Task: estimate the PET-OMAD-S (machine-learned potential) result for BiIn₃O₆ (R3) (under uniaxial strain of +3% in the [112̄0] direction).
Answer: energy relative to the unstrained cell 5.576 meV/atom and uniaxial stress, positive in tension 4.520 GPa

Task: estimate the r2SCAN result for Cs₂RbV₂F₉ (P6₃/mmc).
Answer: largest spin moment on one atom 1.840 μB

Q: What does PBE give for 2H-carborundum (P6₃mc) (P = 5 GPa)?
A: The volume is 10.3 Å³ per atom.
In experiments on SiC (P63mc) at ambient pressure, the volume is 10.34 Å³/atom (diffraction).

Q: What does HSE06 give for ordered Hf₀.₅Ti₀.₅Sn₀.₅Si₀.₅O₄ (I4̄m2) (P = 8 GPa)?
A: The calculated band gap is 4.45 eV.

Task: estimate the r2SCAN result for Sr2N (R-3m).
Answer: density of states within about 0.2 eV of the Fermi level 0.289 states/eV per atom and mean Fermi velocity 5.122 10⁵ m/s

Q: What does PET-OMat-S (machine-learned potential) give for TaVCN (P3m1) ((101̄0)-plane biaxial strain: +4.5%)?
A: The volume is 10.8 Å³ per atom.

Q: What does PBEsol give for W2CoNi (Pmmm)?
A: The calculated band gap is 0.00 eV.

Q: What does SevenNet-0 (machine-learned potential) give for LaScAl₂O₆ (P4/mmm) (remark: without LO-TO splitting)?
A: The highest zone-center phonon is 905 cm⁻¹.

Task: estimate the PBEsol result for MnFePtCo (Pmmm) ((100)-plane biaxial strain: +0.5%).
Answer: longest distance from Mn to its first shell of neighbours 2.599 Å

Task: estimate the PET-OMat-S (machine-learned potential) result for ordered Ta₀.₈₇₅Nb₀.₁₂₅C (C2/m) ((001)-plane biaxial strain: +1%).
Answer: volume 11.4 Å³ per atom

Task: estimate the r2SCAN result for nickel tantalate (P1̄) (remark: doubtful: it includes the strain energy of another functional's geometry).
Answer: formation energy -2.57 eV per atom

Task: estimate the PBE result for SnSrZr2O6 (Amm2).
Answer: volume 14.8 Å³ per atom

Q: What does MACE-MPA-0 (machine-learned potential) give for SnHf₃Ge₄ (P4̄3m)?
A: The formation energy is 0.36 eV per atom.

Task: estimate the PBEsol result for ordered Mg₀.₇₅Zn₀.₂₅O (C2/m).
Answer: electron effective mass 0.31 electron masses

Q: What does mBJ give for wurtzite cadmium(II) sulfide (P6₃mc)?
A: The electron effective mass is 0.25 electron masses.
Measurements on it find an electron mass of 0.21 m_e (average weighted mass).

Task: estimate the PET-MAD-S 1.6 (machine-learned potential) result for WTi₃N₄ (P3̄m1).
Answer: volume 9.9 Å³ per atom

Q: What does RPBE give for calcium magnesium nitride (P3̄m1)?
A: The volume is 14.0 Å³ per atom.

Q: What does PET-MAD-S 1.6 (machine-learned potential) give for ordered ScAl₀.₅Ga₀.₅Sb₂ (P4/mmm)?
A: The lowest optical phonon at the zone centre (negative if imaginary) is -40.85 cm⁻¹.

Task: estimate the HSE06@PBE result for InGaS2 (P-6m2).
Answer: calculated smallest direct gap 1.812 eV

Task: estimate the PBE result for Na₂Nb₂O₃Te₃ (R3m).
Answer: density 5.117 g/cm³, mean distance to the nearest neighbour 2.505 Å, lattice constant a 6.397 Å, lattice constant c 18.20 Å and mean distance from the Te site to its first shell of neighbours 2.951 Å

Q: What does r2SCAN give for Ga₅BN₄P₂ (P3m1)?
A: The density is 5.144 g/cm³, the mean distance to the nearest neighbour is 1.927 Å, the lattice constant a is 3.284 Å, the lattice constant c is 16.50 Å and the mean distance from the P site to its first shell of neighbours is 2.151 Å.

Q: What does PBEsol give for FeB (Cmcm)?
A: The magnetic moment is 0.57 μB per atom.
When FeB (FeB type, Pnma) is measured, the saturation moment per atom is 0.56 μB (bulk magnetic measurements).

Task: estimate the LDA result for Sr₂PbHfO₆ (Fm3̄m).
Answer: volume 14.2 Å³ per atom

Task: estimate the PBE+D3(BJ) result for CuBi₂InSe₅ (P3m1).
Answer: lattice constant a 4.042 Å, lattice constant c 15.57 Å, density 7.471 g/cm³ and mean distance to the nearest neighbour 2.746 Å